According to LDA+U+SOC, PdNiF6 (space group R-3) has a computed band gap of 1.7 eV.
According to PBEsol, CdHg2Se5Zn2 (space group Imm2) has a computed band gap of 0.0 eV.
At the LDA level, CdTe2Zn (space group Pmm2) (+1% (001) biaxial strain) shows a computed band gap of 0.9 eV.
At the HSE06 level, AlBGa4P6 (space group P3m1) shows a computed band gap of 1.5 eV.
According to PBEsol, AsBeNa (space group P-6m2) (constrained to the NaBeP lattice) has a computed band gap of 0.4 eV.
According to LDA, zincblende HgSe has a computed band gap of 0.0 eV. Measurements on it find a band gap of 0.0 eV (zero-gap material).
According to LDA, BGa3P4 (space group Amm2) has a computed band gap of 0.8 eV.
According to HSE06, AgCu2Te4V (space group P-42m) has a computed band gap of 1.2 eV.
According to HSE06, Ca3PbS4 (space group P4/mmm) (under 4 GPa pressure) has a computed band gap of 1.6 eV.
According to revTPSS, NiP2 (space group Pnnm) (on the lattice of NiAs2) has a computed band gap of 0.0 eV. Measurements on unstrained NiP2 (C2/c) find an optical gap of 0.73 eV (300 K, direct).
According to HISS, CoO2Pt delafossite (+3% (10-10) biaxial strain) has a computed band gap of 0.0 eV. As measured, unstrained CoO2Pt (delafossite 3R, R-3m) has a band gap of 0 eV (metallic, no gap).
According to HSEsol, ScNbO4 (space group Cmc21) (+2.4% biaxial strain in the (001) plane, other dimensions held) has a computed band gap of 4.4 eV. Measurements on unstrained ScNbO4 (monoclinic wolframite-type, P2/c) find a band gap of 4.8 eV (powder, UV-vis diffuse reflectance).
According to HSE06, K2TiRuC6 (space group Fm-3m) has a computed band gap of 0.0 eV.
At the rev-vdW-DF2 level, GaHf2Zn (space group P4/mmm) shows a computed band gap of 0.0 eV.
At the r2SCAN level, CdPb5S2Se4 (space group P1) (on the lattice of CdHg5S2Se4) shows a computed band gap of 0.6 eV.
At the DSH level, ScAl2N3 (space group P-6m2) (+1.5% uniaxial strain along [1-100]) shows a computed band gap of 4.0 eV.
At the r2SCAN+SOC level, Cu4SnTe4 (space group I-42m) shows a computed band gap of 0.0 eV.
At the r2SCAN+D3(BJ)-ATM level, Ga4InP3Sb2 (space group R3m) (+1.5% (0001) biaxial strain) shows a computed band gap of 0.0 eV.
According to r2SCAN+SOC, GaIn6Sb2As5 (space group R3m) has a computed band gap of 0.0 eV.
According to DD-r2SCANH+SOC, HfTiSnO6 (space group P312) has a computed band gap of 4.3 eV.
At the LDA level, Ni2PbSc (space group Fm-3m) shows a computed band gap of 0.0 eV.
According to HSE06, O2Sr (space group Immm) (constrained to the CaO2 lattice) has a computed band gap of 4.4 eV.
At the r2SCAN+SOC level, AsIn3S2Se4 (space group Cm) (constrained to the Sb3AsS2Se4 lattice) shows a computed band gap of 0.6 eV.
According to HSE06, GaOPS2Se (space group P1) has a computed band gap of 3.7 eV.
According to HSE06, GaInO4Zn (space group R3m) has a computed band gap of 3.0 eV. In experiments on GaInO4Zn (R-3m), the band gap is 3.27 eV (powder, optical gap).
According to DD-r2SCANH, BiLaNa2S3Te (space group Pm) has a computed band gap of 2.9 eV.
At the HSE06 level, WV2C2Si (space group P63/mmc) shows a computed band gap of 0.0 eV.
At the HSE06 level, Pb3ZnSTe2Se (space group Pm) (+2.4% uniaxial strain along [001], other dimensions held) shows a computed band gap of 1.3 eV.
According to HISS+SOC, OP2Zr2 (space group C2/m) (-3% (100) biaxial strain) has a computed band gap of 0.0 eV.
At the GW (G0W0 from PBEsol) level, TlAsF6 (space group R-3) shows a computed band gap of 8.7 eV.
According to HISS, Ge4MoV (space group C2/m) has a computed band gap of 0.0 eV.
At the r2SCAN level, B4InNSb4 (space group R3m) shows a computed band gap of 0.0 eV.